r2SCAN+D3(BJ) gives a neutral Sn self-interstitial in trigonal Pt₂SnS₃Se₃ in P3m1 (36-atom host supercell) a greatest distance moved by any host atom of 0.412 angstrom.
PW91 gives a slab model of the (111) surface of dimagnesium stannide (~12 Å thick, outermost Mg replaced by Hg) an electronic density of states near the Fermi level (within about 0.2 eV) of 0.155 states/eV per atom.
r2SCAN predicts that cubic Pb₃InPd₁₂ in Im-3m has a ΔH_mix relative to Pd₃In (Pm-3m) and Pd₃Pb (Pm-3m) of 3.759 meV/atom.
PBE gives NiSi in Pmmn (remark: doubtful: it includes the strain energy of another functional's geometry) a formation energy of -0.44 eV per atom. Experimentally, NiSi (Pnma) has a formation enthalpy of -85.9 kJ/mol.
PET-OMat-S+D3(BJ) (machine-learned potential) predicts that Sb4SSeTe4 in Pm has a lowest q = 0 optical phonon frequency ν_opt (minus sign if imaginary) of 43.02 cm⁻¹.
revPBE predicts that a neutral Ga-on-P antisite (next to 3 Al and 1 Ga) in InGaAl2P4 in R3m (32-atom cell, from the pure elements) (remark: doubtful: it includes the strain energy of another functional's geometry) has a defect formation energy of 3.21 eV.
LDA predicts that the (0001) surface of gray antimony (Sb) (film 14.7 angstroms in thickness) has an electronic density of states near the Fermi level (within about 0.2 eV) of 0.131 states/eV per atom.
PBE gives CdInGaSe4 in I-4 (remark: doubtful) a static dielectric constant ε_0 of 11.4.
PBE predicts that orthorhombic CuNiCo in Imm2 (remark: doubtful: it includes the strain energy of another functional's geometry) has a formation energy of 0.10 eV per atom.
r2SCAN gives the (010) surface of orthorhombic NiPdSi₂ in Pmmn (film 9.9 angstroms in thickness) a work function φ of 4.79 eV.
r2SCAN predicts that a neutral Al vacancy in AlN in R-3m (under +0.8% of biaxial strain in the (111) plane, 32-atom cell, N-rich) (remark: doubtful: it includes the strain energy of another functional's geometry) has a defect formation energy of 5.45 eV.
MACE-MPA-0 (machine-learned potential) gives monoclinic Bi₄Hg₂SrBa₃ in Cm a transverse acoustic velocity v_T in polycrystalline form of 1.185 km/s and a Debye temperature derived from elastic moduli of 115.2 K.
LDA gives a Te atom occupying a Cl lattice site in tetragonal ordered RbCl₀.₅I₀.₅ in P4/mmm (substitution level 1/8) a net spin magnetisation per cell of 1 μ_B and a largest local magnetic moment (spin contribution) of 0.669 μ_B.
LDA gives orthorhombic Al₃InAsPSb₂ in Pmm2 a V/N of 25.7 A^3/atom.
HSE06 predicts that the (010) surface of monoclinic ordered Mg₀.₅Zn₀.₅O in C2/m (film 7.5 angstroms in thickness) has an ionization potential (IP) of 5.57 eV.
MACE-MPA-0 (machine-learned potential) gives trigonal CrNbHfN₃ in P3m1 a lowest q = 0 optical phonon frequency ν_opt (minus sign if imaginary) of 94.24 cm⁻¹.
PBE predicts that a neutral vanadium vacancy in rhombohedral VNbC₂ in R-3m (28-atom host supercell) has an electronic density of states near the Fermi level (within about 0.4 eV) of 0.388 states/eV per atom.
MACE-MPA-0 (machine-learned potential) gives tetragonal SnCuAs₂ in I-42d a V/N of 24.8 A^3/atom.
PET-OMat-S (machine-learned potential) predicts that rhombohedral Cd₄SSeTe₂ in R3m has a second-order elastic constant C44 of 12.42 GPa, a Poisson's ratio from the Hill-averaged bulk and shear moduli of 0.339, a longitudinal sound speed in the polycrystalline material of 3.351 km/s, a transverse acoustic velocity v_T in polycrystalline form of 1.654 km/s and a Debye temperature derived from elastic moduli of 174.1 K.
RPBE predicts that the (001) surface of monoclinic CoIr in C2/m (film 12.9 angstroms in thickness) has a work function φ of 4.41 eV.
HSE06@PBE gives a sheet of 2H-MoTe2 in P63/mmc (2 layers) a computed E_gap of 1.38 eV. In the lab, MoTe2 (P63/mmc) shows an optical gap of 1.1 eV (nanostructure, 1 layer, absorption spectrum).
vdW-DF-C09 gives the (11-20) surface of trigonal AlWN₂ in P3m1 (film 6.0 angstroms in thickness) a CBM depth below vacuum of 3.58 eV.
PBE gives monoclinic Ga₂In₃AsSb₄ in Cm a mass per unit volume of 5.360 g cm⁻³, an average nearest-neighbour interatomic distance of 2.690 angstrom, a cell parameter a of 14.97 angstrom, a b of 4.520 angstrom, a cell parameter along the c axis of 11.04 angstrom and a conventional unit-cell parameter β of 119.9 degrees.
PBE predicts that MnP-type palladium monosilicide has a cell parameter a of 5.621 angstrom, a b of 3.465 angstrom, a cell parameter along the c axis of 6.200 angstrom, a mass per unit volume of 7.397 g cm⁻³, an average nearest-neighbour interatomic distance of 2.459 angstrom and a shortest interatomic contact of 2.459 angstrom. When it is measured, a = 5.65, b = 3.4, c = 6.15 Å (powder, X-ray diffraction, on the paper's own axes) and the density is 7.76 g/cm³ (MnP type).
SCAN gives cubic Laves phase Al₂Lu an electronic density of states near the Fermi level (within about 0.4 eV) of 0.477 states/eV per atom.
PBEsol gives the (11-20) surface of wurtzite SiGe in P63mc (5.9 Å film, hydrogen-capped) (remark: doubtful: it includes the strain energy of another functional's geometry) a γ (relative to bulk and molecular H₂) of 0.255 J/m².
PBE gives a Se atom occupying an As lattice site (site 2 of 3) in monoclinic ordered AlP₀.₅As₀.₅ in Pm (substitution level 1/6) an energy of substitution of 0.38 eV.
MACE-MPA-0 (machine-learned potential) predicts that rhombohedral InZnScO₄ in R3m has a bulk modulus K of 135 GPa.
r2SCAN gives Si substituting for Ga in a sheet of GaSe (under +2% of biaxial strain in its plane, 1 in 18) (remark: doubtful) a work function φ of 3.71 eV.
LDA gives a two-dimensional (2D) nanosheet of orthorhombic CoFeSeTe in Pmm2 (3 monolayers) (remark: doubtful) an electronic density of states near the Fermi level (within about 0.2 eV) of 0.548 states/eV per atom.
MACE-MPA-0 (machine-learned potential) predicts that orthorhombic zinc metatitanate in Pna2₁ has an arithmetic mean of the Voigt and Reuss shear moduli of 65.59 GPa, a polycrystalline Young's modulus (Hill) of 170.0 GPa, a Poisson's ratio from the Hill-averaged bulk and shear moduli of 0.296, a longitudinal sound speed in the polycrystalline material of 6.623 km/s, a transverse acoustic velocity v_T in polycrystalline form of 3.567 km/s and a Debye temperature derived from elastic moduli of 543.4 K.
r2SCAN+rVV10 gives the (11-20) surface of rhombohedral Zn₂HgCd₂S₅ in R3m (film 6.0 angstroms in thickness) (remark: doubtful: it includes the strain energy of another functional's geometry) a γ_surf of 0.52 J/m².